Computed values

Calculations on a sheet of Bi4Te3S3 with LAK (remark: doubtful: it includes the strain energy of another functional's geometry) yield an energy of mixing from Bi2Te3 and Bi2S3 as such sheets of 43.97 meV/atom.
Calculations on Al2 Ga1 In1 O6 [R3] with PBE yield a shear modulus (Hill average) of 101.2 GPa, a Young's modulus (Hill average) of 258.1 GPa, an elastic constant C11 of 370.3 GPa and an elastic constant C12 of 150.9 GPa.
With PBEsol, we obtain for the (0001) surface of C40 niobium disilicide (4.4 Å thick film) a density of states within about 0.2 eV of the Fermi level of 0.501 states/eV per atom.
Calculations on a neutral phosphorus antisite on the silicon site (P_Si) (4-fold site) in Hf3 P8 Si3 [C2] (pure-element reservoirs, 28-atom supercell) with PBE (remark: doubtful: it includes the strain energy of another functional's geometry) yield a formation energy of 0.4 eV.
With r2SCAN, we obtain for a neutral O vacancy (3-fold site) in Hf3TiO8 [I-42m] (24-atom cell) a theoretical widest gap near the Fermi level of 2.540 eV and a theoretical gap between filled and empty levels of 0.623 eV.
With PBEsol, we obtain for the (010) surface of Bi1 Pb1 Rh1 [Ima2] (13.4 Å thick film) a surface energy of 0.6 J/m2.
With PBE+D3(BJ), we obtain for a sheet of ScNbSe2Te2 [Pmn21] (1 layer) a mean distance to the nearest neighbour of 2.684 Å, a height between the outermost atoms of 3.808 Å, a lattice constant a of 3.615 Å and a lattice constant b of 6.467 Å.
Calculations on Mg1 O4 Zn3 [Pm-3m] with PBE yield a theoretical band gap of 1.0 eV. Experimentally, Mg1 O4 Zn3 (alloy, P63mc) has a band gap of 3.83 eV (film, optical absorption).